DFT results

Compound, Symmetry, System, Functional, Remark, Result, experimental value
Sc10O6Se9, P-1, temperature: 300, r2SCAN+rVV10, -, κ_L along c at 300 K (r2SCAN-BTE) 2.62 W/mK, -
tetragonal Th₂Ge₂NbN₇(100) slab, "P4̄2₁m, No. 113", -, DFT (r2SCAN), -, surface energy γ 1.4 J/m², -
Mg2Sb2Te5, P-3m1, -, r2SCAN+rVV10, -, atomic volume 30 Å³ per atom, -
orthorhombic BeSiP₂, "Pna2₁, No. 33", temperature: 300, Boltzmann equation in r2SCAN, -, "Tr(κ_L)/3 (r2SCAN, T = 300 K) 103.0 W/mK; 300 K lattice thermal conductivity (LTC) in the lowest-κ direction from r2SCAN Boltzmann transport calculations 98.99 W/mK; max/min LTC anisotropy at 300 K (DFT-r2SCAN + BTE) 1.07; mean relative phonon linewidth at 300 K (BTE, r2SCAN) 0.25 %; relative coherence contribution to the lattice thermal conductivity at 300 K (BTE, r2SCAN) 0.14 %", -
tetragonal AlP, "P4₂/mnm, No. 136", compare: structure, RPBE against the same structure relaxed again, -, ΔE (RPBE) relative to the lower-lying structure in the trial report 56 meV per atom, -
rhombohedral SnSb₄, "R3̄m, No. 166", spin-restricted, r2SCAN+rVV10, -, ρ 6.66 g/cc; E_coh 2.91 eV/atom; N(E_F) 0.352 per eV per atom, -
triclinic La₂Se₃O₉, "P1̄, No. 2", -, hybrid DFT (HSE06), -, computed lowest direct bandgap 5.52 eV, -
tetragonal In₄LiSe₅, "I4/m, No. 87", -, PBEsol with the coupling to phonons, -, Sommerfeld coefficient 11.42 mJ/(mol K²), -
tetragonal PdZn₂O₃, "P4̄m2, No. 115", temperature: 300, DFT (r2SCAN), -, "LTC in the direction of easiest heat flow at 300 K from the phonon Boltzmann equation at the r2SCAN level 32.79 W/mK; r2SCAN-BTE orientationally averaged lattice thermal conductivity at 300 K in the isotopically pure limit 30.35 W/mK; four-phonon contribution to the total scattering rate of heat-carrying phonons at 300 K (BTE, r2SCAN) 10.7 %; phonon mean free path at 50% cumulative lattice thermal conductivity at 300 K (BTE, r2SCAN) 67.1 nm; a-axis lattice thermal conductivity at 300 K (r2SCAN, phonon BTE) 32.79 W/mK; lattice thermal conductivity along the b axis at 300 K (BTE, r2SCAN) 32.79 W/mK", -
ErCl3, Pnnm, -, hybrid DFT (HSE06), 4f levels left out, computed bandgap 6.2 eV, -
orthorhombic MgSb, "Pbca, No. 61", -, r2SCAN+rVV10, -, atomic volume 28 Å³ per atom, -
rhombohedral AlMg₂C, "R3̄m, No. 166", -, DFT (r2SCAN), -, "net transport spin polarization along the majority-spin direction 0.00 %; minimum plasma energy ħω_p over all directions 3.12 eV; maximum plasma frequency over all directions 5.05 eV; bulk resistivity times mean free path, ρ_0λ 21.7 10⁻¹⁶ Ω m²; resistivity–mean free path product along the most favorable axis 18.0 10⁻¹⁶ Ω m²; resistivity × electron MFP, worst axis 37.0 10⁻¹⁶ Ω m²", -
tetragonal V₂O₅, "P4/n, No. 85", "temperature: 900, bands: hse06, carriers: electrons, doping: 19", strained cells' stresses (r2SCAN+rVV10), -, AMSET input longitudinal modulus 90 GPa, -
AgUS3, R3c, -, "r2SCAN with independent particles and HSE06's gap, where absorption reaches 1 per μm", -, absorption onset (α = 1 μm⁻¹) 1.24 eV, -
spinel MoLi₂O₄, -, -, DFT-PBEsol, -, atomic volume 11 Å³ per atom, "MoLi2O4 (R-3): volume = 13.49 Å³/atom (150 K, diffraction)"
triclinic NbInI₃, "P1̄, No. 2", -, r2SCAN+rVV10, -, K_0 19 GPa, -
hexagonal TiO, "P6̄m2, No. 187", -, r2SCAN+U, -, computed bandgap 0.0 eV, -
monoclinic CuCaLiSiS₄(010) slab, "Pc, No. 7", -, DFT (r2SCAN), -, valence band maximum below the vacuum level 5.3 eV, -
tetragonal NiFe₄, "I4/m, No. 87", -, OFR2, -, net magnetization 2.2 μB per atom, Fe0.8Ni0.2 (alloy): saturation moment per atom = 2.22 μB
rhombohedral MnMgO₂, "R3̄m, No. 166", "temperature: 300, grain: 20", r2SCAN+U, without scattering by spins, "maximum directional κ_L at 300 K from the r2SCAN+U phonon Boltzmann transport equation 13.33 W/mK; directionally averaged isotopically pure lattice thermal conductivity κ_lat at 300 K from the Boltzmann transport equation with r²SCAN+U 12.97 W/mK; a-axis lattice thermal conductivity κ_lat at 300 K (r2SCAN+U, phonon BTE) 13.33 W/mK; lattice contribution to the thermal conductivity along b at 300 K (Peierls–Boltzmann equation, r2SCAN with a Hubbard U correction) 13.33 W/mK; c-axis lattice thermal conductivity at 300 K from the Boltzmann transport equation with r2SCAN+U 11.68 W/mK", -
tetragonal NbTi₂Zr₂Sr₅N₁₀, "P4, No. 75", -, r2SCAN+rVV10, -, atomic volume 16 Å³ per atom, -
triclinic Re₂Mo₁₀ThPbSe₄S₁₂, "P1̄, No. 2", -, DFT (r2SCAN), -, atomic volume 19 Å³ per atom, -
hexagonal MoB₂Te₄, "P6̄m2, No. 187", -, r2SCAN+rVV10, -, elastic shear modulus 32 GPa; Young's modulus 77 GPa, -
rock-salt MnO, "Fm3̄m, No. 225", -, "derived from harmonic phonons (r2SCAN+U, with PBEsol+U's Born charges)", -, harmonic volumetric heat capacity at 298 K (r2SCAN+U) 3.25 MJ/(m³·K), -
orthorhombic ordered Ga₀.₂Al₀.₈P, "Imm2, No. 44", -, r2SCAN+rVV10, -, K_0 91 GPa, -
cubic ordered Hf₀.₂₅Zr₀.₇₅N, "Pm3̄m, No. 221", -, DFT (r2SCAN), -, atomic volume 12 Å³ per atom, -
hexagonal Sn₂PbRh₃(202̄1) slab, "P6̄2m, No. 189", -, DFT (r2SCAN), -, surface energy γ 1.3 J/m², -
Cd3V2O8, P21/c, -, DFT (r2SCAN), -, ρ 5.03 g/cc; decomposition energy (negative if stable) 22 meV per atom; E_coh 4.72 eV/atom, -
orthorhombic V₄CaO₁₁, "Cmcm, No. 63", temperature: 300, hybrid DFT (HSE06), -, HSE06 κ_ph(300 K) along the crystallographic c axis from the Peierls–Boltzmann equation 1.62 W/mK, -
monoclinic In₂KCsSb₈, "C2, No. 5", -, hybrid DFT (HSE06), -, computed bandgap 1.6 eV, -
orthorhombic GeSiB₇As₇, "Pmm2, No. 25", temperature: 300, DFT (r2SCAN), -, "LTC in the direction of easiest heat flow at 300 K from the phonon Boltzmann equation at the r2SCAN level 258.41 W/mK; r2SCAN-BTE orientationally averaged lattice thermal conductivity at 300 K in the isotopically pure limit 242.64 W/mK; four-phonon contribution to the total scattering rate of heat-carrying phonons at 300 K (BTE, r2SCAN) 11.0 %; phonon mean free path at 50% cumulative lattice thermal conductivity at 300 K (BTE, r2SCAN) 346.2 nm; a-axis lattice thermal conductivity at 300 K (r2SCAN, phonon BTE) 256.06 W/mK; lattice thermal conductivity along the b axis at 300 K (BTE, r2SCAN) 258.41 W/mK", -
orthorhombic Pd₄BH₂, "Cmmm, No. 65", -, DFT (r2SCAN), -, elastic shear modulus 29 GPa; Young's modulus 81 GPa, -